| formula | symmetry | lab value | theory | volume [A^3/atom] |
|---|---|---|---|---|
| Pd1 Pt2 Sc4 | I4/mmm | - | DFT-r2SCAN | 18.7 |
| Fe1 Ni3 Se4 | P-43m | - | DFT-r2SCAN | 19.4 |
| Co2 Fe8 Ga1 | C2/m | - | DFT-r2SCAN | 11.8 |
| BaCdS2 | Pnma | volume = 26.38 Å³/atom (diffraction) | r2SCAN+rVV10 | 26.3 |
| Ga1 Si1 Ta4 | I422 | - | DFT-r2SCAN | 16.4 |
| CdIn2GeN4 | Pmn21 | - | DFT-r2SCAN | 14.3 |
| AgCuAl2Te4 | I-4 | - | DFT-r2SCAN | 29.0 |
| Ti6SiC4 | Cmcm | - | DFT-r2SCAN | 11.8 |